Ag2CuAu9 (C2/m, #12), (100) biaxial strain, ε = +1.5% / PBEsol / volume 17 Å³/atom
InMnVF6 (P312, #149), ε_[11-20] = -2.4%, uniaxial / r2SCAN / net moment 0.8 μB/atom
K4HF3 (Pm-3m) / PET-MAD-S 1.6 (machine-learned potential) (remark: without LO-TO splitting) / top optical phonon 653 cm-1
YbNi2As2 (I4/mmm, #139), (100) biaxial strain, ε = +1% / SevenNet-0 (machine-learned potential) / volume 17 Å³/atom
Sc2Rh4ZnAl (R-3m) / HSE06 / energy of formation -1.2 eV/atom
Cs2AlF6 (P-3m1, #164), at a pressure of 15 GPa / PBEsol / bulk modulus 103 GPa
InBi (P-6m2), +2% uniaxial strain along [0001] / PET-OMAD-S (machine-learned potential) (remark: doubtful: it relaxed to a cell whose proportions differ from the given one's by over 8%) / energy relative to the unstrained cell 1.276 meV/atom / uniaxial stress, positive in tension 0.735 GPa
Pd3InSn2 (P4mm, #99) / vdW-DF-C09 / density of states within about 0.2 eV of the Fermi level 0.269 states/eV per atom
spinel MgTi2O4 / r2SCAN / density of states within about 0.4 eV of the Fermi level 0.588 states/eV per atom
Ca4Sn2S3O5 (Pm), -0.5% biaxial strain in the (001) plane / HSE06 / volume 17 Å³/atom
ordered HgSe0.8Te0.2 (R3m, #160), (0001) biaxial strain, ε = +1.5% / PET-MAD-S 1.6 (machine-learned potential) / volume 31 Å³/atom
RuGe3O8 (Immm, #71) / SevenNet-l3i5 (machine-learned potential) / shear modulus (Hill average) 111.1 GPa / Young's modulus (Hill average) 283.8 GPa / Poisson's ratio (Hill average) 0.277 / longitudinal speed of sound in a polycrystal 7.665 km/s / transverse speed of sound in a polycrystal 4.255 km/s / elastic Debye temperature 653.2 K
MgCdSn4O6 (Pm) / TM / calculated smallest direct gap 1.136 eV
CaRuPb2O6 (R-3, #148) / LDA / density of states within about 0.2 eV of the Fermi level 0.513 states/eV per atom / spin polarisation near the Fermi level 14.04 % / largest spin moment on one atom 0.590 μB
TaRh2 (Pnma, #62) / PET-OMat-S (machine-learned potential) / energy of formation -0.6 eV/atom
Ba2Ag4CuGe3 (P-4m2, #115) / r2SCAN / density 7.230 g/cm³ / mean distance to the nearest neighbour 2.823 Å / lattice constant a 4.623 Å / lattice constant c 10.61 Å / mean distance from the Ag site to its first shell of neighbours 2.661 Å
SbGaO3 (R3m, #160) / DD-r²SCANH / calculated band gap 4.8 eV
TiIrCo4 (F-43m, #216), ε_[001] = +2.4%, uniaxial / r2SCAN (remark: doubtful) / calculated band gap 0.0 eV
RbSmO2 (R-3m, #166), ε_[0001] = -1.5%, uniaxial / PBEsol / net moment 1.2 μB/atom
SrI2 (strontium diiodide) (P6_3/mmc, #194) / vdW-DF3-opt2 / volume 37 Å³/atom; vs experiment: SrI2 (Pbca): volume 41.45 Å³/atom (diffraction)
CoPtNi2Si5 (P3m1, #156) / vdW-DF-cx / density of states within about 0.2 eV of the Fermi level 0.384 states/eV per atom
Cu3TeSe3Br (R3m, #160) / r2SCAN / calculated band gap 0.6 eV
Al2F3 (C2/m, #12) / PET-MAD-S 1.6 (machine-learned potential) / bulk modulus 41 GPa
VCuCd2 (P4/mmm, #123) / N12 (remark: not the ground state) / bulk modulus 93 GPa
Hf7Mo (I4/mmm) / PET-OMat-S (machine-learned potential) / volume 21 Å³/atom
CaSc2O4 (calcium scandium oxide) (Pnma, #62), shear strain of +1.8% between the [100] and [010] directions / PBEsol / energy relative to the unstrained cell 0.885 meV/atom / shear stress 1.357 GPa
CoAsO4 (C2/m, #12) / vdW-DF2 / volume 12 Å³/atom
Zn3N2 (R-3c) / PET-MAD-S 1.6 (machine-learned potential) (remark: without LO-TO splitting) / top optical phonon 543 cm-1
V2Ti3Si4 (P21/c) / PBEsol / density of states within about 0.4 eV of the Fermi level 0.520 states/eV per atom
K4WO5 (I4, #79), (110) biaxial strain, ε = +1% / HSE06+BSE / binding energy of the lowest direct exciton 1.786 eV / energy of the lowest bright exciton 3.580 eV / refractive index at 589 nm with excitons 1.828
CoCuAl2 (Cmme, #67) / PET-OMat-S (machine-learned potential) (remark: without LO-TO splitting) / top optical phonon 501 cm-1
PbFCl-type bismuthyl bromide, (001) biaxial strain, ε = -3% / mTASK / calculated band gap 4.0 eV; vs experiment: BiOBr (P4/nmm): optical gap 2.63 eV (powder, undoped solvothermal microspheres)